Relaxed structures from a DFT study of interstitial Pd in GeSe (Pnma)

They can include metastable forms and reference structures, such as a clean host or a free molecule. Learned potentials proposed many of the starting structures, and made any amorphous part.

A periodic cell (Ge24PdSe24, charge -1, net moment 1 μB), relaxed in r2SCAN+rVV10 with forces of up to 0.14 eV/Å left:
49
Lattice="0 -3.7969 -9.0978 0 -11.3908 0 -10.9665 0 -4.5489" pbc="T T T"
Se -9.314 -8.459 -11.485
Se -9.206 -4.681 -11.466
Se -9.279 -12.35 -11.332
Ge -6.767 -12.145 -11.162
Ge -6.728 -4.976 -11.117
Ge -6.852 -8.424 -10.796
Pd -5.686 -14.247 -10.321
Ge -1.352 -12.329 -9.616
Ge -1.413 -8.562 -9.576
Ge -1.392 -4.772 -9.607
Se -7.179 -10.397 -9.218
Se -7.211 -6.529 -9.122
Se -3.837 -12.412 -8.99
Se -3.891 -8.591 -9.024
Se -3.87 -4.746 -9
Ge -9.661 -10.385 -8.621
Ge -9.709 -6.553 -8.6
Se -7.344 -2.68 -8.542
Ge -9.845 -2.772 -8.431
Ge -4.219 -10.485 -7.322
Ge -4.224 -6.705 -7.318
Ge -4.126 -2.886 -7.262
Se -9.391 -8.459 -6.96
Se -9.493 -12.162 -6.798
Se -1.682 -10.479 -6.785
Se -1.685 -6.647 -6.795
Se -9.477 -4.733 -6.798
Se -1.646 -2.89 -6.704
Ge -6.945 -4.541 -6.626
Ge -6.963 -12.229 -6.49
Ge -6.913 -8.402 -6.319
Ge -1.246 -8.543 -5.163
Ge -1.332 -12.342 -5.066
Ge -1.384 -4.802 -5.027
Se -7.151 -2.755 -4.772
Se -7.196 -10.283 -4.644
Se -3.78 -8.563 -4.567
Se -7.216 -6.558 -4.642
Se -3.838 -12.404 -4.538
Se -3.879 -4.818 -4.543
Ge -9.592 -2.776 -4.086
Ge -9.605 -10.37 -4.018
Ge -9.612 -6.668 -3.99
Ge -4.045 -10.467 -2.978
Ge -4.248 -6.707 -2.85
Ge -4.275 -2.931 -2.84
Se -1.682 -10.458 -2.207
Se -1.761 -6.66 -2.182
Se -1.748 -2.88 -2.171

A periodic cell (Ge24PdSe24, charge -1, net moment 1 μB), relaxed in r2SCAN+rVV10 with forces of up to 0.11 eV/Å left:
49
Lattice="0 -3.7969 -9.0978 0 -11.3908 0 -10.9665 0 -4.5489" pbc="T T T"
Ge -10.033 -10.5 -12.944
Se -9.354 -4.77 -11.478
Se -9.452 -8.504 -11.408
Se -9.471 -12.426 -11.321
Ge -6.938 -12.181 -11.134
Ge -6.928 -8.496 -10.984
Ge -6.846 -4.683 -10.951
Se -7.134 -10.397 -9.287
Se -7.122 -6.623 -9.27
Se -7.113 -2.812 -9.277
Se -3.713 -8.699 -9.209
Se -3.668 -4.792 -9.161
Se -3.726 -12.453 -9.091
Ge -9.572 -10.455 -8.669
Ge -9.569 -6.634 -8.627
Ge -9.538 -2.917 -8.638
Ge -4.026 -6.707 -7.578
Ge -4.159 -10.539 -7.478
Ge -4.107 -2.979 -7.432
Se -9.242 -12.338 -6.977
Se -9.34 -8.552 -6.981
Se -9.175 -4.796 -6.9
Se -1.632 -6.688 -6.783
Se -1.717 -10.521 -6.712
Se -1.663 -2.918 -6.694
Ge -6.677 -4.312 -6.641
Ge -6.812 -12.282 -6.213
Ge -6.906 -8.405 -6.191
Pd -5.474 -6.238 -5.764
Ge -1.369 -8.574 -5.065
Ge -1.258 -4.828 -5.065
Ge -1.393 -12.413 -4.992
Se -7.174 -2.817 -4.598
Se -3.869 -12.444 -4.492
Se -7.174 -10.441 -4.521
Se -3.836 -8.578 -4.486
Se -7.541 -6.771 -4.363
Se -3.756 -4.843 -4.381
Ge -9.672 -2.865 -4.07
Ge -9.652 -10.465 -4.02
Ge -4.138 -10.531 -2.817
Ge -4.075 -6.728 -2.682
Ge -4.127 -2.924 -2.741
Se -1.618 -10.501 -2.295
Se -1.555 -6.754 -2.258
Se -1.585 -2.926 -2.27
Ge -1.214 -8.626 -0.583
Ge -1.208 -4.838 -0.599
Ge -1.154 -1.006 -0.638

A periodic cell (Ge24PdSe24), relaxed in r2SCAN+rVV10 with forces of up to 0.11 eV/Å left:
49
Lattice="0 -3.7969 -9.0978 0 -11.3908 0 -10.9665 0 -4.5489" pbc="T T T"
Ge -9.401 -14.178 -12.922
Se -9.272 -8.511 -11.493
Se -9.133 -12.247 -11.386
Se -9.165 -4.744 -11.416
Ge -6.772 -8.443 -10.866
Ge -6.67 -4.679 -10.752
Ge -6.605 -12.272 -10.742
Ge -1.392 -12.41 -9.633
Ge -1.33 -4.735 -9.6
Se -7.056 -10.341 -9.167
Se -7.149 -6.608 -9.135
Se -7.106 -2.806 -9.108
Se -3.898 -12.366 -8.987
Se -3.732 -8.574 -9.015
Se -3.829 -4.794 -8.988
Ge -9.562 -10.402 -8.684
Ge -9.635 -2.844 -8.671
Ge -9.658 -6.603 -8.622
Ge -4.124 -10.463 -7.336
Ge -4.052 -6.708 -7.3
Ge -4.128 -2.906 -7.318
Se -9.219 -12.309 -7.019
Se -9.226 -8.507 -6.97
Se -9.331 -4.707 -6.945
Se -1.651 -10.47 -6.704
Se -1.579 -6.668 -6.705
Se -1.631 -2.86 -6.722
Ge -6.736 -12.296 -6.306
Ge -6.719 -8.418 -6.348
Ge -6.84 -4.668 -6.343
Pd -10.661 -10.463 -5.801
Ge -1.399 -12.338 -5.004
Ge -1.374 -8.604 -4.979
Ge -1.308 -4.749 -5.044
Se -7.165 -2.796 -4.652
Se -3.899 -12.453 -4.557
Se -7.022 -10.373 -4.642
Se -3.882 -8.533 -4.573
Se -7.137 -6.574 -4.641
Se -3.794 -4.78 -4.494
Ge -9.634 -2.799 -4.054
Ge -9.595 -6.641 -4.048
Ge -4.587 -10.513 -3.033
Ge -4.132 -6.692 -2.837
Ge -4.118 -2.913 -2.797
Se -2.07 -10.453 -2.246
Se -1.662 -6.689 -2.226
Se -1.634 -2.849 -2.222
Ge -1.281 -4.771 -0.572

A periodic cell (Ge24PdSe24, charge +1, net moment 1 μB), relaxed in r2SCAN+rVV10 with forces of up to 0.15 eV/Å left:
49
Lattice="0 -3.7969 -9.0978 0 -11.3908 0 -10.9665 0 -4.5489" pbc="T T T"
Ge -9.27 -14.178 -12.92
Se -9.26 -8.49 -11.533
Se -9.15 -12.253 -11.425
Se -9.179 -4.714 -11.426
Ge -6.77 -8.423 -10.866
Ge -6.638 -12.272 -10.758
Ge -6.687 -4.67 -10.731
Ge -1.44 -12.418 -9.656
Ge -1.398 -4.748 -9.644
Se -7.057 -10.335 -9.178
Se -7.166 -6.585 -9.127
Se -7.139 -2.781 -9.101
Se -3.856 -12.417 -8.952
Se -3.74 -8.599 -9.009
Se -3.825 -4.822 -8.979
Ge -9.545 -10.375 -8.699
Ge -9.691 -6.582 -8.591
Ge -9.667 -2.816 -8.611
Ge -4.071 -10.485 -7.314
Ge -4.053 -6.744 -7.296
Ge -4.097 -2.957 -7.267
Se -9.222 -12.238 -6.987
Se -9.246 -8.513 -6.952
Se -9.34 -4.692 -6.912
Se -1.615 -10.502 -6.709
Se -1.585 -6.684 -6.708
Se -1.621 -2.883 -6.696
Ge -6.724 -8.354 -6.394
Ge -6.838 -4.632 -6.357
Ge -6.731 -12.297 -6.336
Pd -10.727 -10.436 -5.654
Ge -1.385 -12.363 -4.984
Ge -1.334 -8.617 -5.004
Ge -1.301 -4.777 -5.03
Se -6.959 -10.344 -4.678
Se -7.123 -6.551 -4.661
Se -7.161 -2.768 -4.657
Se -3.896 -12.464 -4.583
Se -3.856 -8.545 -4.591
Se -3.79 -4.81 -4.49
Ge -9.585 -6.62 -4.095
Ge -9.636 -2.778 -4.083
Ge -4.606 -10.511 -3.083
Ge -4.161 -6.718 -2.844
Ge -4.145 -2.922 -2.817
Se -2.036 -10.485 -2.283
Se -1.683 -6.701 -2.2
Se -1.656 -2.876 -2.214
Ge -1.292 -4.778 -0.541

A periodic cell (Ge24PdSe24, charge +3, net moment 1 μB), relaxed in r2SCAN+rVV10:
49
Lattice="0 -3.7969 -9.0978 0 -11.3908 0 -10.9665 0 -4.5489" pbc="T T T"
Se -9.332 -12.379 -11.531
Se -9.329 -4.709 -11.484
Se -9.417 -8.545 -11.423
Ge -6.875 -12.256 -10.823
Ge -6.955 -8.477 -10.818
Ge -6.887 -4.801 -10.813
Ge -1.357 -8.56 -9.61
Ge -1.443 -4.795 -9.553
Se -7.382 -2.831 -9.245
Se -3.752 -12.329 -9.13
Se -7.178 -10.398 -9.131
Se -7.329 -6.626 -9.127
Se -3.911 -8.589 -8.974
Se -3.971 -4.784 -8.983
Ge -9.784 -6.738 -8.525
Ge -9.559 -10.621 -8.433
Ge -9.843 -2.837 -8.41
Ge -3.907 -10.5 -7.487
Ge -4.234 -2.819 -7.542
Ge -4.244 -6.699 -7.21
Pd -6.569 -2.218 -6.938
Se -8.874 -12.508 -6.804
Se -9.321 -8.606 -6.844
Se -9.499 -4.8 -6.836
Se -1.608 -10.475 -6.692
Se -1.739 -6.671 -6.724
Se -1.904 -2.857 -6.721
Ge -6.836 -8.389 -6.313
Ge -7.071 -4.73 -6.187
Ge -5.605 -11.677 -5.964
Ge -1.33 -12.394 -5.052
Ge -1.267 -8.504 -5.028
Ge -1.449 -4.773 -5.042
Se -7.199 -6.636 -4.561
Se -6.921 -10.226 -4.536
Se -3.744 -8.605 -4.474
Se -3.92 -4.837 -4.532
Se -7.112 -2.956 -4.427
Se -3.839 -12.337 -4.306
Ge -9.521 -10.522 -4.144
Ge -9.698 -6.644 -4.037
Ge -9.632 -2.847 -4.043
Ge -4.218 -6.734 -2.834
Ge -4.417 -3.055 -2.813
Ge -4.143 -10.364 -2.679
Se -1.671 -10.506 -2.169
Se -1.718 -6.637 -2.205
Se -1.896 -2.878 -2.139
Ge -1.206 -8.553 -0.589

A periodic cell (Ge24PdSe24, charge +1, net moment 1 μB), relaxed in r2SCAN+rVV10 with forces of up to 0.20 eV/Å left:
49
Lattice="0 -3.7969 -9.0978 0 -11.3908 0 -10.9665 0 -4.5489" pbc="T T T"
Se -9.248 -12.243 -11.558
Se -9.356 -8.48 -11.541
Se -9.237 -4.668 -11.477
Ge -6.808 -12.21 -10.863
Ge -6.954 -8.424 -10.763
Ge -6.783 -4.621 -10.79
Ge -1.378 -12.492 -9.418
Ge -1.408 -4.895 -9.445
Se -3.718 -8.651 -9.155
Se -7.159 -2.725 -9.18
Se -3.862 -12.469 -9.059
Se -7.232 -10.357 -9.131
Se -7.555 -6.579 -9.092
Se -3.928 -4.945 -8.911
Ge -9.657 -2.729 -8.582
Ge -9.697 -10.507 -8.539
Ge -10.223 -6.574 -8.341
Ge -4.199 -10.442 -7.388
Ge -4.002 -6.987 -7.304
Ge -4.206 -2.943 -7.326
Ge -7.177 -7.969 -6.943
Se -9.443 -4.589 -6.872
Se -9.185 -12.297 -6.844
Se -1.681 -10.539 -6.805
Se -9.515 -8.611 -6.801
Se -1.575 -6.739 -6.756
Se -1.683 -2.926 -6.776
Ge -6.917 -4.512 -6.394
Ge -6.646 -12.213 -6.211
Pd -5.205 -8.659 -5.853
Ge -0.929 -8.689 -5.259
Ge -1.311 -12.411 -5.087
Ge -1.285 -4.787 -5.105
Se -7.234 -6.5 -4.864
Se -7.087 -2.763 -4.593
Se -3.76 -12.438 -4.467
Se -6.888 -10.363 -4.55
Se -3.718 -4.87 -4.487
Se -3.363 -8.687 -4.238
Ge -9.384 -10.367 -4.147
Ge -9.67 -6.573 -4.123
Ge -9.578 -2.705 -4.115
Ge -3.985 -6.729 -2.769
Ge -4.096 -2.973 -2.789
Ge -4.071 -10.622 -2.707
Se -1.626 -2.881 -2.185
Se -1.542 -6.734 -2.076
Se -1.631 -10.609 -2.022
Ge -1.208 -4.751 -0.511

A periodic cell (Ge24PdSe24, charge +1, net moment 1 μB), relaxed in r2SCAN+rVV10 with forces of up to 0.15 eV/Å left:
49
Lattice="0 -3.7969 -9.0978 0 -11.3908 0 -10.9665 0 -4.5489" pbc="T T T"
Se -9.238 -8.529 -11.553
Se -9.335 -12.336 -11.474
Se -9.271 -4.762 -11.492
Ge -6.827 -12.303 -10.92
Ge -6.748 -8.564 -10.92
Ge -6.744 -4.625 -10.922
Pd -10.724 -6.675 -10.256
Ge -1.335 -12.419 -9.628
Ge -1.396 -8.6 -9.598
Ge -1.358 -4.844 -9.621
Se -7.174 -10.425 -9.232
Se -6.975 -6.618 -9.234
Se -7.158 -2.804 -9.214
Se -3.812 -12.454 -9.052
Se -3.904 -8.709 -9.149
Se -3.87 -4.79 -9.146
Ge -9.648 -10.433 -8.677
Ge -9.63 -2.885 -8.661
Ge -9.297 -6.645 -8.401
Ge -4.587 -6.768 -7.649
Ge -4.164 -10.561 -7.394
Ge -4.158 -2.967 -7.392
Se -9.316 -12.343 -7.005
Se -9.233 -8.567 -6.901
Se -2.041 -6.721 -6.854
Se -9.223 -4.729 -6.891
Se -1.672 -10.505 -6.794
Se -1.674 -2.948 -6.775
Ge -6.819 -12.285 -6.361
Ge -6.739 -8.543 -6.233
Ge -6.709 -4.706 -6.247
Ge -1.333 -12.408 -5.114
Ge -1.44 -8.563 -5.149
Ge -1.437 -4.847 -5.097
Se -7.131 -2.781 -4.665
Se -7.201 -10.455 -4.621
Se -7.165 -6.636 -4.616
Se -3.783 -12.442 -4.495
Se -3.857 -8.653 -4.468
Se -3.885 -4.849 -4.437
Ge -9.712 -10.425 -4.052
Ge -9.673 -6.68 -4.09
Ge -9.617 -2.823 -4.12
Ge -4.108 -10.576 -2.792
Ge -4.142 -6.77 -2.767
Ge -4.128 -2.932 -2.793
Se -1.632 -10.519 -2.22
Se -1.667 -6.723 -2.184
Se -1.653 -2.936 -2.214

A periodic cell (Ge24PdSe24), relaxed in r2SCAN+rVV10:
49
Lattice="0 -3.7969 -9.0978 0 -11.3908 0 -10.9665 0 -4.5489" pbc="T T T"
Ge -9.431 -10.384 -12.938
Se -9.287 -4.711 -11.496
Se -9.197 -12.341 -11.426
Se -9.18 -8.459 -11.389
Ge -6.798 -4.663 -10.859
Ge -6.707 -12.272 -10.765
Ge -6.665 -8.468 -10.74
Ge -1.351 -12.308 -9.598
Ge -1.377 -8.624 -9.61
Se -7.098 -6.551 -9.154
Se -7.131 -10.404 -9.115
Se -7.162 -2.802 -9.146
Se -3.869 -12.401 -8.97
Se -3.911 -8.575 -8.994
Se -3.757 -4.766 -9.023
Ge -9.644 -10.447 -8.633
Ge -9.611 -6.608 -8.606
Ge -9.658 -2.807 -8.598
Ge -4.166 -6.67 -7.361
Ge -4.164 -10.501 -7.319
Ge -4.086 -2.912 -7.295
Se -9.173 -8.546 -6.981
Se -9.309 -12.306 -6.92
Se -9.164 -4.672 -6.943
Se -1.653 -10.448 -6.739
Se -1.682 -6.671 -6.724
Se -1.597 -2.876 -6.71
Ge -6.813 -12.261 -6.316
Ge -6.688 -8.494 -6.266
Ge -6.649 -4.624 -6.29
Pd -10.565 -6.646 -5.902
Ge -1.288 -12.339 -5.06
Ge -1.382 -8.535 -5.031
Ge -1.36 -4.804 -5.011
Se -7.13 -10.396 -4.619
Se -7.017 -6.573 -4.601
Se -7.116 -2.765 -4.608
Se -3.763 -12.381 -4.468
Se -3.872 -8.645 -4.542
Se -3.86 -4.743 -4.539
Ge -9.613 -10.398 -4.074
Ge -9.587 -2.844 -4.055
Ge -4.567 -6.715 -3.012
Ge -4.099 -10.502 -2.784
Ge -4.111 -2.899 -2.804
Se -1.622 -10.442 -2.201
Se -2.045 -6.668 -2.188
Se -1.641 -2.896 -2.197
Ge -1.291 -0.97 -0.538

A periodic cell (Ge24PdSe24), relaxed in r2SCAN+rVV10 with forces of up to 0.11 eV/Å left:
49
Lattice="0 -3.7969 -9.0978 0 -11.3908 0 -10.9665 0 -4.5489" pbc="T T T"
Se -9.465 -12.333 -11.494
Se -9.364 -8.526 -11.47
Se -9.303 -4.725 -11.451
Ge -6.967 -12.232 -10.788
Ge -6.887 -8.516 -10.779
Ge -6.853 -4.697 -10.744
Pd -5.228 -10.389 -10.084
Ge -1.318 -12.357 -9.591
Ge -1.286 -8.578 -9.618
Ge -1.429 -4.791 -9.499
Se -7.616 -10.442 -9.074
Se -7.216 -6.612 -9.075
Se -7.197 -2.786 -9.096
Se -3.796 -12.385 -8.972
Se -3.916 -4.814 -9.001
Se -3.76 -8.586 -8.922
Ge -9.675 -2.825 -8.554
Ge -9.695 -6.611 -8.537
Ge -10.095 -10.424 -8.337
Ge -4.149 -10.508 -7.265
Ge -4.156 -6.681 -7.265
Ge -4.225 -2.928 -7.317
Se -9.337 -4.698 -6.876
Se -9.44 -12.369 -6.786
Se -9.429 -8.476 -6.793
Se -1.635 -6.674 -6.775
Se -1.717 -2.878 -6.779
Se -1.625 -10.508 -6.74
Ge -6.924 -12.245 -6.33
Ge -6.922 -8.505 -6.303
Ge -6.849 -4.702 -6.276
Ge -1.289 -12.392 -5.082
Ge -1.213 -8.596 -5.129
Ge -1.238 -4.765 -5.124
Se -7.189 -10.387 -4.597
Se -3.718 -8.652 -4.569
Se -7.183 -6.612 -4.606
Se -7.135 -2.799 -4.609
Se -3.799 -12.409 -4.465
Se -3.737 -4.77 -4.538
Ge -9.685 -6.623 -4.053
Ge -9.604 -2.83 -4.067
Ge -9.669 -10.448 -4.047
Ge -4.012 -6.722 -3.002
Ge -4.182 -10.499 -2.851
Ge -4.173 -2.939 -2.804
Se -1.613 -6.674 -2.214
Se -1.726 -10.498 -2.115
Se -1.715 -2.87 -2.135

A periodic cell (Ge24PdSe24, charge -1, net moment 1 μB), relaxed in r2SCAN+rVV10 with forces of up to 0.13 eV/Å left:
49
Lattice="0 -3.7969 -9.0978 0 -11.3908 0 -10.9665 0 -4.5489" pbc="T T T"
Ge -9.797 -10.406 -12.964
Se -9.374 -4.692 -11.482
Se -9.435 -12.353 -11.31
Se -9.466 -8.409 -11.327
Ge -6.9 -12.182 -11.136
Ge -6.934 -8.452 -11.007
Ge -6.891 -4.635 -10.85
Ge -1.355 -12.426 -9.566
Ge -1.295 -8.585 -9.601
Se -7.104 -10.376 -9.29
Se -7.18 -6.517 -9.177
Se -7.197 -2.802 -9.161
Se -3.847 -12.457 -9.068
Se -3.807 -8.632 -9.069
Se -3.72 -4.806 -9.096
Ge -9.549 -10.397 -8.628
Ge -9.589 -6.608 -8.544
Ge -9.605 -2.902 -8.523
Ge -4.024 -6.697 -7.513
Ge -4.259 -10.554 -7.383
Ge -4.204 -2.953 -7.376
Se -9.291 -12.285 -6.925
Se -9.177 -8.51 -6.896
Se -9.272 -4.788 -6.766
Se -1.736 -10.517 -6.688
Se -1.669 -6.697 -6.736
Se -1.723 -2.903 -6.706
Ge -6.759 -4.548 -6.597
Ge -6.703 -8.793 -6.533
Ge -6.827 -12.252 -6.225
Pd -5.681 -6.653 -5.771
Ge -1.391 -12.401 -4.997
Ge -1.382 -8.612 -5.031
Ge -1.336 -4.779 -5.037
Se -7.177 -2.826 -4.647
Se -7.187 -10.361 -4.546
Se -3.867 -12.434 -4.442
Se -3.853 -8.596 -4.434
Se -3.825 -4.846 -4.424
Ge -9.69 -10.379 -4.019
Se -7.301 -6.516 -3.963
Ge -9.653 -2.821 -4.041
Ge -4.187 -10.549 -2.734
Ge -4.124 -6.726 -2.721
Ge -4.177 -2.93 -2.729
Se -1.643 -10.476 -2.236
Se -1.637 -2.929 -2.223
Se -1.639 -6.722 -2.143
Ge -1.175 -0.983 -0.608

A periodic cell (Ge48PdSe48, charge -1, net moment 1 μB), relaxed in r2SCAN+rVV10:
97
Lattice="-10.9665 0 9.0978 10.9665 0 9.0978 0 11.3908 9.0978" pbc="T T T"
Se -1.645 0.982 2.31
Ge -1.337 2.862 3.997
Se 3.857 0.983 4.472
Ge 1.359 0.964 5.045
Ge 1.352 4.727 5.018
Ge -4.136 0.949 6.326
Se 1.576 6.627 6.724
Se 1.598 2.85 6.755
Se -1.62 0.956 6.885
Se -1.569 4.737 6.938
Ge 4.107 2.871 7.307
Ge -1.351 2.817 8.633
Ge -1.348 6.665 8.624
Se 3.861 4.77 8.985
Se -7.123 0.9 9.078
Se 3.879 1.004 9.055
Se 7.086 2.833 9.062
Se -3.864 6.647 9.146
Se -3.873 2.829 9.155
Ge -9.588 0.905 9.61
Ge 1.382 1.016 9.648
Ge 1.381 4.774 9.643
Ge 1.322 8.501 9.68
Ge 7 4.785 10.648
Ge -4.135 8.551 10.846
Ge -4.138 0.938 10.869
Ge 6.801 0.979 10.853
Ge -4.153 4.735 10.851
Se -9.362 2.849 11.289
Se -1.618 0.937 11.419
Se 1.611 2.903 11.359
Se -1.636 4.756 11.401
Se 1.699 6.616 11.384
Se -1.613 8.559 11.407
Se 1.591 10.396 11.372
Ge 4.243 7.029 11.615
Ge -6.855 2.858 11.849
Ge -6.838 6.661 11.867
Ge 4.097 10.448 11.89
Ge 4.133 2.921 12.018
Pd 5.478 5.118 12.444
Ge -1.355 2.849 13.101
Ge -1.366 6.652 13.112
Ge -1.362 10.467 13.114
Se -7.109 4.75 13.562
Se -7.11 8.538 13.585
Se 3.907 8.579 13.646
Se 3.855 0.883 13.692
Se -3.877 2.845 13.659
Se 7.132 2.887 13.742
Se -3.878 6.654 13.658
Se -3.872 10.468 13.671
Se 7.204 6.64 13.793
Se 3.687 4.535 14.04
Ge 1.348 0.942 14.195
Ge 1.399 8.561 14.163
Ge 1.185 4.727 14.294
Ge -4.147 0.96 15.385
Ge -4.149 4.743 15.355
Ge -4.147 8.559 15.362
Ge 6.831 8.572 15.441
Ge 6.917 4.753 15.51
Se -1.633 0.947 15.939
Se -1.629 4.76 15.933
Se 1.558 6.691 15.934
Se -1.62 8.581 15.905
Se 1.623 10.469 15.865
Se 1.524 2.774 15.998
Se 9.349 8.557 15.999
Ge 4.095 2.865 16.369
Ge -6.892 6.664 16.358
Ge 4.083 6.669 16.383
Ge -6.897 10.47 16.402
Ge 4.128 10.482 16.446
Ge -1.344 2.845 17.624
Ge -1.316 6.69 17.598
Ge -1.354 10.432 17.665
Ge 9.62 10.464 17.684
Se 3.883 4.765 18.1
Se -3.838 6.696 18.14
Se -7.139 8.53 18.081
Se 3.877 8.579 18.14
Se -3.869 10.432 18.253
Se 7.099 10.461 18.257
Ge 1.39 4.744 18.669
Ge 1.379 8.588 18.707
Ge -4.107 8.529 19.936
Se 1.631 6.656 20.386
Se 1.612 10.472 20.436
Se -1.537 4.783 20.471
Se -1.585 8.543 20.51
Ge 4.108 10.475 21.021
Ge -1.252 6.659 22.193
Ge -1.357 10.434 22.24
Se -3.864 10.43 22.787
Ge 1.343 8.533 23.234
Se 1.561 10.404 24.97

A periodic cell (Ge48PdSe48, charge +2), relaxed in r2SCAN+rVV10:
97
Lattice="-10.9665 0 9.0978 10.9665 0 9.0978 0 11.3908 9.0978" pbc="T T T"
Se -1.593 0.933 2.324
Ge -1.324 2.849 4.019
Se 3.855 0.941 4.553
Ge 1.343 0.941 5.11
Ge 1.351 4.754 5.075
Ge -4.059 0.948 6.299
Se 1.623 6.691 6.741
Se 1.627 2.861 6.794
Se -1.577 0.943 6.863
Se -1.615 4.748 6.866
Ge 4.14 2.875 7.3
Ge -1.386 2.823 8.582
Ge -1.336 6.638 8.556
Se -7.071 0.947 9.044
Se 3.924 0.959 8.997
Se -3.937 2.887 9.039
Se 3.866 4.772 9.014
Se 7.108 2.841 9.166
Se -3.842 6.634 9.176
Ge 1.455 0.991 9.508
Ge 1.378 4.789 9.576
Ge -9.651 0.939 9.736
Ge 1.335 8.54 9.664
Ge -4.737 0.918 10.495
Ge -4.147 4.718 10.828
Ge 6.873 0.936 10.871
Ge 6.857 4.748 10.851
Ge -4.092 8.507 10.899
Se -1.908 0.873 11.195
Se 1.72 2.856 11.241
Se 1.642 6.636 11.333
Se -9.352 2.841 11.391
Se -1.604 4.692 11.403
Se 1.632 10.428 11.382
Se -1.594 8.499 11.454
Ge -6.863 2.833 11.949
Ge 4.213 2.901 11.884
Ge -6.824 6.648 11.899
Ge 4.147 6.656 11.893
Ge 4.123 10.436 11.96
Pd 0.15 0.903 12.631
Ge -1.543 2.704 12.89
Ge -1.322 10.419 13.135
Ge -1.358 6.601 13.163
Se 4.019 0.979 13.616
Se -7.095 4.748 13.611
Se 3.874 4.753 13.597
Se 3.866 8.529 13.621
Se -7.092 8.567 13.593
Se -3.866 2.785 13.738
Se 7.143 2.844 13.69
Se -3.855 6.597 13.677
Se 7.118 6.65 13.675
Se -3.826 10.437 13.693
Ge 1.38 4.729 14.158
Ge 1.354 8.527 14.192
Ge 1.7 0.975 14.403
Ge -4.099 4.732 15.415
Ge 6.862 4.749 15.378
Ge -4.102 8.52 15.376
Ge 6.839 8.509 15.415
Ge -4.121 0.901 15.473
Se 1.695 2.856 15.942
Se 1.628 6.603 15.876
Se -1.608 8.514 15.931
Se 1.629 10.42 15.898
Se -1.643 0.914 16.049
Se -1.608 4.691 15.96
Se 9.345 8.553 15.976
Ge -6.826 6.671 16.426
Ge 4.132 10.404 16.449
Ge 4.254 2.928 16.505
Ge 4.131 6.65 16.517
Ge -6.732 10.386 16.469
Ge -1.325 6.622 17.63
Ge -1.38 2.824 17.712
Ge -1.377 10.437 17.655
Ge 9.588 10.413 17.727
Se -3.932 10.367 18.107
Se 3.842 4.758 18.222
Se -3.831 6.618 18.219
Se -7.115 8.537 18.164
Se 3.8 8.552 18.203
Se 7.107 10.403 18.29
Ge 1.316 4.745 18.79
Ge 1.291 8.533 18.765
Ge -4.141 8.525 19.888
Se 1.696 10.553 20.411
Se -1.609 4.746 20.514
Se 1.623 6.654 20.476
Se -1.626 8.538 20.479
Ge 4.216 10.447 21.015
Ge -1.355 6.644 22.208
Ge -1.462 10.382 22.206
Se -3.906 10.432 22.831
Ge 1.376 8.582 23.239
Se 1.681 10.462 25.017

A periodic cell (Ge48PdSe48), relaxed in r2SCAN+rVV10:
97
Lattice="-10.9665 0 9.0978 10.9665 0 9.0978 0 11.3908 9.0978" pbc="T T T"
Se -1.635 0.944 2.346
Ge -1.391 2.853 4.044
Se 3.869 0.925 4.53
Ge 1.357 0.938 5.082
Ge 1.367 4.745 5.103
Ge -4.101 0.949 6.29
Se -1.6 0.994 6.818
Se 1.628 2.836 6.79
Se -1.7 4.83 6.804
Se 1.64 6.643 6.804
Ge 4.139 2.841 7.362
Ge -1.33 2.916 8.488
Ge -1.367 6.659 8.548
Se 3.867 0.928 9.043
Se -7.112 0.952 9.071
Se 3.858 4.739 9.065
Se 7.112 2.845 9.151
Se -3.832 2.89 9.156
Se -3.851 6.669 9.201
Ge 1.352 0.927 9.616
Ge 1.344 4.724 9.583
Ge 1.341 8.57 9.594
Ge -9.624 0.952 9.663
Ge 6.838 0.945 10.834
Ge -4.076 0.955 10.836
Ge -4.087 4.766 10.883
Ge 6.892 4.76 10.905
Ge -4.104 8.565 10.881
Se 1.632 2.832 11.298
Se 1.573 6.647 11.271
Se 1.631 10.435 11.336
Se -1.575 1.011 11.38
Se -9.333 2.823 11.395
Se -1.598 4.772 11.437
Se -1.611 8.561 11.438
Ge 4.044 6.623 11.801
Ge -6.819 2.837 11.943
Ge 4.132 2.813 11.86
Ge 4.142 10.436 11.898
Ge -6.811 6.645 11.956
Ge -1.334 2.874 13.123
Ge -1.354 6.667 13.143
Ge -1.357 10.449 13.144
Se 7.293 6.883 13.264
Se 3.773 4.742 13.517
Se 3.856 0.964 13.612
Se -7.097 4.743 13.638
Se -7.108 8.543 13.64
Se 3.822 8.492 13.567
Se -3.84 2.881 13.688
Se 7.072 2.864 13.687
Se -3.853 6.654 13.712
Se -3.854 10.432 13.71
Ge 1.352 0.941 14.177
Ge 1.282 4.735 14.208
Ge 1.327 8.534 14.208
Pd 5.482 6.415 14.832
Ge -4.108 0.953 15.34
Ge 6.85 8.574 15.281
Ge -4.123 4.75 15.408
Ge -4.119 8.55 15.42
Ge 6.725 4.497 15.655
Se -1.621 0.94 15.945
Se 1.629 2.845 15.882
Se 1.567 6.627 15.931
Se 9.346 8.527 15.938
Se 1.645 10.427 15.88
Se -1.633 4.753 15.996
Se -1.626 8.55 15.998
Ge 4.153 10.421 16.438
Ge 4.122 2.845 16.484
Ge -6.821 6.644 16.468
Ge -6.828 10.446 16.463
Ge 3.967 6.593 16.663
Ge 9.599 10.422 17.638
Ge -1.37 2.824 17.673
Ge -1.394 6.654 17.714
Ge -1.365 10.492 17.664
Se 3.852 8.543 18.193
Se -7.113 8.55 18.161
Se 7.105 10.428 18.236
Se -3.834 10.502 18.2
Se 3.828 4.696 18.254
Se -3.882 6.651 18.285
Ge 1.302 4.712 18.809
Ge 1.321 8.545 18.772
Ge -4.084 8.563 19.995
Se -1.528 8.617 20.405
Se 1.647 10.445 20.446
Se -1.556 4.717 20.473
Se 1.641 6.642 20.465
Ge 4.146 10.437 21.037
Ge -1.169 6.667 22.11
Ge -1.326 10.486 22.157
Se -3.836 10.535 22.671
Ge 1.346 8.546 23.306
Se 1.633 10.452 24.992
